cubic K2TeCl6 (Fm-3m): calculated and measured properties

Volume. In the lab it is 28.96 Å³/atom (diffraction). Calculations give 35 Å³/atom with revPBE+SOC, 30.75 Å³/atom with vdW-DF2, 28.57 Å³/atom with PET-OMAD-S (machine-learned potential), 31.08 Å³/atom with PET-OMat-S (machine-learned potential), 29.26 Å³/atom with r2SCAN meta-GGA, 28.44 Å³/atom with DFT (PBEsol), 28.06 Å³/atom with r²SCAN+rVV10, 31.47 Å³/atom with MACE-MPA-0 (machine-learned potential), 31.18 Å³/atom with DFT (PBE) and 26.22 Å³/atom with DFT-LDA.

Lattice constant a. Experiment gives 10.16 Å (K2PtCl6 type (J1_1)). Calculations give 10.08 Å with DFT (PBEsol).